Computed values

crystal & space group & case & experiment & method & remark & result \\
\hline
Zr4AuC2As & P-6m2 & - & - & PBEsol & - & DOS near EF (about ±0.2 eV) 0.538 states/eV per atom \\
Mn3Pt & P-4m2, No. 115 & -1.6% [100] uniaxial strain & unstrained Mn3Pt (Pm-3m): volume = 14.08 Å³/atom (diffraction) & PBEsol & - & V/N 12.5 A^3/atom \\
InCuS & R-3m & - & - & PET-OMat-S (machine-learned potential) & - & formation energy -0.02 eV atom⁻¹ \\
C4H8N2Se4 & C2/m, No. 12 & - & - & HSE06+D3(BJ) & - & calculated Eg 0.75 eV \\
rhombohedral elemental selenium & R-3, No. 148 & - & Se (P3221): smallest direct gap = 1.95 eV (at an unstated temperature) & DD-r²SCANH & - & calculated direct band gap 2.553 eV \\
zinc(II) sulfide & P6_3/mmc, No. 194 & - & ZnS (phase not stated): formation enthalpy = -206 kJ/mol, or -1.07 eV/atom (298 K) & MACE-MPA-0 (machine-learned potential) & doubtful: it relaxed to a cell whose proportions differ from the given one's by over 8% & formation energy -0.57 eV atom⁻¹ \\
cobalt mononitride & F-43m, No. 216 & - & - & rSCAN & - & DOS near EF (about ±0.2 eV) 0.724 states/eV per atom; Fermi velocity averaged over the Fermi surface 4.945 10⁵ m/s \\
UTcC2 & Pnma, No. 62 & applied [001]–[100] shear of +3% & - & HSE06 & - & DOS near EF (about ±0.4 eV) 0.645 states/eV per atom; E_strained − E_unstrained 2.779 meV per atom; shear stress σs 2.743 GPa \\
Zr2RuPt3Si4 & P-4m2 & at 15 GPa & - & LDA & - & DOS near EF (about ±0.2 eV) 0.331 states/eV per atom \\
BaPdAuGa & R3m & - & - & PBEsol & - & formation energy -0.62 eV atom⁻¹ \\
C5H3Br2N & Fmm2, No. 42 & - & - & optB88-vdW & - & V/N 14.2 A^3/atom \\
PdGaCl6 & P-1 & - & - & PBEsol & - & V/N 21.0 A^3/atom \\
InAl3STe5 & Cm, No. 8 & - & - & rVV10 & - & transverse wave speed cT in a polycrystalline solid 1.734 km/s; Debye characteristic temperature from elastic data 182.5 K \\
CoNiIn12 & I4/mmm, No. 139 & (110) biaxial strain, ε = +0.75% & - & r2SCAN & doubtful & E_strained − E_unstrained 0.861 meV per atom \\
Si3H10Cl2N2O4 & P-1, No. 2 & - & - & r²SCAN+D3(BJ) & - & CBM effective mass 1.51 m₀ \\
BaCo2Ge2 & I4/mmm, No. 139 & - & - & PET-OMat-S (machine-learned potential) & - & V/N 20.2 A^3/atom \\